| crystal | space group | case | measured | functional | remark | result |
|---|---|---|---|---|---|---|
| InLu3O4F4 | P1 | - | - | WC | doubtful: it includes the strain energy of another functional's geometry | formation energy -3.48 eV/atom |
| ZrHf2S6 | Cm | - | - | AM05 | doubtful: it includes the strain energy of another functional's geometry | energy of mixing ΔE_mix (reference states: ZrS2 and HfS2, both in space group C2/m) 0.134 meV atom⁻¹ |
| Ba2CdCu | R3m | - | - | DFT-r2SCAN | without LO-TO splitting | highest optical phonon frequency at Γ 131 1/cm |
| Lu3N2 | P-3m1 | fixed Sc3N2 cell | - | DFT-r2SCAN | - | average DOS within approximately ±0.2 eV of the Fermi level 0.245 states/eV per atom; Drude ħω_p (rms average over x, y and z) 3.810 eV; basal-plane Drude plasma energy ħω_p 4.424 eV; Drude plasma energy ħω_p along the c axis 2.100 eV; orientation-averaged ρλ product 19.55 10⁻¹⁶ Ω m²; ab-plane ρ × λ 14.44 10⁻¹⁶ Ω m² |
| ZrSc4Ag | P4/mmm | - | - | DFT-r2SCAN | - | phonon-limited basal-plane resistivity at 300 K 77.06 uOhm cm; ρph(300 K) along c 160.7 uOhm cm; λep 0.700; electron mean free path at 300 K 2.038 nm |
| Ti2ZrLuP2 | I4mm | biaxial ε∥ = +1.5%, (001) plane | - | MACE-MPA-0 (machine-learned potential) | without LO-TO splitting | highest optical phonon frequency at Γ 319 1/cm |
| HgBa4 | I4/m | - | - | DFT-r2SCAN | - | lowest q = 0 optical phonon frequency ν_opt (minus sign if imaginary) 38.32 1/cm |
| Li2CsAs | R-3m | - | - | vdW-DF2 | - | formation energy -0.69 eV/atom |
| AgCu2C3N3S3 | Cm | - | - | DFT-HSE06 | - | computed bandgap 3.31 eV |
| Rh2LaB2O | I4/mmm | +1.5% [110]/[001] shear strain | - | DFT-HSE06 | - | lowest q = 0 optical phonon frequency ν_opt (minus sign if imaginary) 115.5 1/cm |
| SnCdZnMgSe4 | I-4 | - | - | DFT-HSE06 | - | density ρ 4.575 g cm⁻³; average nearest-neighbor distance ⟨dNN⟩ 2.584 Å; lattice parameter a 6.108 Å; c 12.39 Å; mean bond length between the Sn site and its 4 nearest neighbours 2.887 Å |
| GeS (germanium monosulfide) | P213 | - | GeS (Pnma): volume 20.48 Å³/atom (diffraction) | DFT-PBEsol | - | V/N 19.0 Å³ per atom |